Simulation summary

Task: estimate the SevenNet-0 (machine-learned potential) result for ZrO2 [I4/m, tetragonal].
Answer: volume 15.3 Å³ per atom
Experimentally, ZrO2 (P21/c) has a volume of 11.72 Å³/atom (diffraction).

Task: estimate the GGA-PBE result for rock-salt YN (+0.8% axial strain in the [110] direction).
Answer: volume 14.7 Å³ per atom
Experimentally, unstrained YN (Fm-3m) has a volume of 14.50 Å³/atom (diffraction).

Task: estimate the GGA-PBE result for AlTaO4 [P-4m2, tetragonal] (at 4.5 GPa).
Answer: volume 9.7 Å³ per atom
Measurements on AlTaO4 (C2/m) at ambient pressure find a volume of 11.73 Å³/atom (diffraction).

Task: estimate the GGA-PBEsol result for W7Nb [P-4m2] (-0.8% uniaxial strain along [100]).
Answer: volume 16.0 Å³ per atom

Q: What does GFN1-xTB (tight binding) give for SnSi6Ge7 [R3m, rhombohedral] (+1% axial strain in the [0001] direction)?
A: The volume is 23.9 Å³ per atom.

Task: estimate the SevenNet-l3i5 (machine-learned potential) result for Sr2SnZrO6 [Amm2, orthorhombic] (at 8 GPa).
Answer: volume 13.7 Å³ per atom

Task: estimate the rigid-ion Morse (force field) result for CaCu2O2 [I4_1/amd, tetragonal] (remark: doubtful: it relaxed to a cell whose proportions differ from the given one's by over 8%).
Answer: volume 11.4 Å³ per atom

Q: What does GGA-PBE give for MgPb [Pmma] (+2% uniaxial strain along [010]) (remark: doubtful: the cell may not be fully relaxed)?
A: The volume is 26.9 Å³ per atom.

Q: What does PET-MAD-S 1.6 (machine-learned potential) give for Ag3Sb [P-6m2, hexagonal] (ε_biax = -2% in the (0001) plane)?
A: The volume is 19.7 Å³ per atom.
Experimentally, unstrained Ag3Sb (Pmm2) has a volume of 18.69 Å³/atom (diffraction).

Q: What does GGA-PBEsol give for B2 TiRu [Pm-3m] (at 5 GPa)?
A: The volume is 13.8 Å³ per atom.
Experimentally, TiRu (Pm-3m) at ambient pressure has a volume of 14.47 Å³/atom (diffraction).

Task: estimate the MACE-MPA-0+D3(BJ) (machine-learned potential) result for CdSn3O4 [P4mm].
Answer: volume 17.7 Å³ per atom

Q: What does GGA-PBEsol give for Th2P2SeS [P2_1/m, monoclinic]?
A: The volume is 21.6 Å³ per atom.

Q: What does GGA-PBEsol give for ordered In0.4Al0.6P [Imm2, orthorhombic] (ε_biax = -2% in the (100) plane)?
A: The volume is 21.7 Å³ per atom.

Q: What does GGA-PBE give for Fe9Pt2Ge [Cmmm] (-1% uniaxial strain along [100])?
A: The volume is 12.6 Å³ per atom.

Task: estimate the MACE-MPA-0 (machine-learned potential) result for CuPt-ordered GaAs0.5Sb0.5 [R3m, rhombohedral] (-3% axial strain in the [1-100] direction).
Answer: volume 26.4 Å³ per atom

Q: What does r²SCAN give for Nb2GeAs [P6_3/mmc, hexagonal]?
A: The volume is 18.1 Å³ per atom.